DFT results

At the rev-vdW-DF2 level, Ge2Se3Sn2Te (space group Pm, No. 6) (+1.5% biaxial strain parallel to (001)) shows a cell length a of 4.702 Å, a cell length b of 4.148 Å, a unit cell dimension c of 11.33 Å, a calculated density of 5.616 g/cm3, an average nearest-neighbor distance of 2.690 Å and a shortest bond length from Ge to its first coordination sphere of 2.588 Å. According to DFT (LDA), GeN2OSi (space group P2_1, No. 4) has an atomic volume of 12.7 A^3/atom. At the DFT-PBEsol level, Ca3GeS (space group Pnma, No. 62) shows a heat of formation of -1.19 eV atom⁻¹. At the PET-MAD-S 1.6+D3(BJ) (machine-learned potential) level, Bi3Te2Se (space group P3m1) shows an atomic volume of 33.1 A^3/atom. According to HSEsol, Cd4S3Se (space group P-43m, No. 215) has a calculated lowest direct bandgap of 1.839 eV. At the DFT (LDA) level, Ge3Si (space group P-6m2, No. 187) (+3% [0001] uniaxial strain, lateral dimensions fixed) shows a minimum optical phonon frequency ω_min at the Γ point (imaginary modes negative) of 53.35 cm^-1. At the r²SCAN+D3(BJ) level, CaHBr (space group P4/nmm) (-1% biaxial strain in the (001) plane) shows an atomic volume of 19.2 A^3/atom. In experiments on unstrained CaHBr (P4/nmm), the volume is 19.62 Å³/atom (diffraction). According to MACE-MPA-0 (machine-learned potential), IrO2 (space group P4_2/mnm, No. 136) (+2% [001] uniaxial strain, lateral dimensions fixed) has an E(ε) − E(0) of 6.319 meV atom⁻¹ and a σ_uniaxial (tensile > 0) of 8.909 GPa. At the PBE+D2 level, AlN2Sc (space group P4/mmm, No. 123) ((100) plane strained biaxially by +1.6%, remaining dimensions unchanged) shows an E(ε) − E(0) of 8.199 meV atom⁻¹ and an average of the two in-plane principal stresses (tension taken as positive) of 8.146 GPa. According to rigid-ion Morse (force field), Ba2O6SnZr (space group P4/mmm, No. 123) (-1% uniaxial deformation along [110]) has an E(ε) − E(0) of 1.253 meV atom⁻¹ and a σ_uniaxial (tensile > 0) of -2.829 GPa. At the PBEsol+SOC level, As5Ta3 (space group Pmmm, No. 47) shows a D(E) averaged from about 0.2 eV below to about 0.2 eV above EF of 0.584 states/eV per atom. According to DFT-HSE06, a two-dimensional structure of Sb2SeTe2 (+1.2% in-plane biaxial strain) has a calculated Eg of 0.90 eV. According to optB88-vdW, Cd4Te5Zn (space group Imm2, No. 44) (-1.5% biaxial strain parallel to (001)) has a directional harmonic mean hole mass ⟨1/mh*⟩⁻¹ of 0.132 m_e. According to PET-MAD-S 1.6+D3(BJ) (machine-learned potential), AgKTe (space group P4/nmm, No. 129) (+1% uniaxial deformation along [100]) has an atomic volume of 29.5 A^3/atom. According to PET-MAD-S 1.6 (machine-learned potential), AuBr6Cs2Sb (space group P4/mmm, No. 123) has a minimum optical phonon frequency ω_min at the Γ point (imaginary modes negative) of 20.02 cm^-1. At the DFT-PBE level, a two-dimensional structure of HfSe2 shows a minimum optical phonon frequency ω_min at the Γ point (imaginary modes negative) of 90.74 cm^-1. According to GFN1-xTB (tight binding), rock-salt NTi (space group Fm-3m, No. 225) has a polycrystalline shear modulus in the Voigt-Reuss-Hill approximation of 103.6 GPa, an E_Hill of 271.3 GPa, a c11 of 377.0 GPa, a c12 of 167.8 GPa, a c44 of 102.9 GPa and a Poisson's ratio (Voigt–Reuss–Hill average) of 0.310. Measurements on it find a shear modulus of 192 GPa (cubic), a Young's modulus of 450 GPa (298 K), a C11 of 631 GPa (cubic), a C12 of 165 GPa (cubic), a C44 of 163 GPa (cubic) and a Poisson's ratio of 0.22 (ceramic). At the GFN1-xTB (tight binding) level, C4HfSi3 (space group P3m1, No. 156) shows a minimum optical phonon frequency ω_min at the Γ point (imaginary modes negative) of 64.15 cm^-1. At the DFT-PBEsol level, AlGaN2 (space group Pmn2_1, No. 31) (P = 4 GPa) shows a calculated Eg of 3.04 eV. According to DFT-r2SCAN, CuInIr4O8 (space group F-43m, No. 216) has a D(E) averaged from about 0.4 eV below to about 0.4 eV above EF of 0.177 states/eV per atom. According to DFT-PBEsol, AgAlTe2 (space group Pm, No. 6) (+1.5% uniaxial deformation along [100]) has an E(ε) − E(0) of 0.430 meV atom⁻¹ and a σ_uniaxial (tensile > 0) of 0.251 GPa. According to PBE+D3(BJ), Mo4Se3S5 (space group Cm) (-3.6% biaxial strain in the (100) plane, other dimensions held) has a calculated lowest direct bandgap of 1.048 eV. At the revPBE+D3(BJ) level, cubic O3SnSr (space group Pm-3m, No. 221) (P = 7.5 GPa) shows a calculated Eg of 1.31 eV. In the lab, O3SnSr (perovskite, Pnma) at ambient pressure shows an optical gap of 4.06 eV. According to DFT-PBE, Rb2S3 (space group Cmc2_1, No. 36) (with the lattice vectors of K2S3) has a calculated Eg of 1.22 eV.